DFT results

## TaIr2Cu (P4/mmm)
r2SCAN results
mean atomic volume: 14.3 Å³ per atom

## Ba2ZrTiN4 (I-4, no. 82), with the lattice vectors of Ba2HfZrN4
r2SCAN results
remark: without LO-TO splitting
top zone-centre optical mode: 788 1/cm

## MnAs4 (P-1, no. 2)
SevenNet-l3i5 (machine-learned potential) results
remark: doubtful
mean atomic volume: 19.5 Å³ per atom

## BaCo2Sn2 (I4/mmm), on the lattice of BaIr2Sn2
PBEsol results
net spin moment: 0.15 μB/atom

## Y2In3Ga3N8 (P3m1, no. 156)
PBEsol results
remark: without LO-TO splitting
top zone-centre optical mode: 701 1/cm

## KICl2 (R-3m)
r2SCAN results
effective mass of electrons: 1.11 m_e

## GaB4As3PSb (P1, no. 1), -2.4% [100] uniaxial strain
LDA results
computed minimum direct band gap: 1.845 eV

## CuRh2 (P-3m1, no. 164), with the lattice vectors of IrRh2
r2SCAN results
resistivity ρ at 300 K: 9.1 μΩ-cm

## MoGeO2 (C2/m, no. 12)
TPSS results
remark: doubtful: it includes the strain energy of another functional's geometry
ΔHf: -1.27 eV per atom

## SnGeSi6 (P3m1, no. 156)
r2SCAN results
remark: doubtful: the gap is so narrow that the bands may be crossed or inverted
computed minimum direct band gap: 0.280 eV

## alpha-TiPd, (100) plane strained biaxially by -1.2%
r2SCAN results
minimum optical phonon frequency ω_min at the Γ point (imaginary modes negative): 78.49 1/cm

## GaAl4P5 (I-4m2, no. 119)
PET-OMAD-S+D3(BJ) (machine-learned potential) results
minimum optical phonon frequency ω_min at the Γ point (imaginary modes negative): 82.38 1/cm
average κL at room temperature: 37.78 W/(m K)
κL (⊥ c, 300 K): 44.30 W/(m K)
isotopically pure lattice thermal conductivity κ_pure at room temperature, averaged over x, y and z: 38.23 W/(m K)

## V2Cu3Pd3 (C222, no. 21)
PBEsol results
remark: not the ground state
ΔHf: -0.11 eV per atom

## NbAuAl2 (P4/mmm, no. 123), with the lattice vectors of NbRhAl2
LDA results
electronic DOS in a window of about ±0.2 eV centered on the Fermi energy: 0.367 states/eV per atom
average Fermi velocity: 5.740 10⁵ m/s

## Al2In2P3Sb (Pmm2, no. 25)
MGGAC results
remark: doubtful
hole effective mass (harmonic mean over directions): 0.404 m_e

## ScNbO4 (C2/m, no. 12)
GW (G0W0 from PBEsol) results
computed minimum direct band gap: 5.535 eV
lab value: ScNbO4 (P2/c): optical gap 4.8 eV (from a fit with excitons, not a Tauc plot, at room temperature, by diffuse reflectance, on a powder)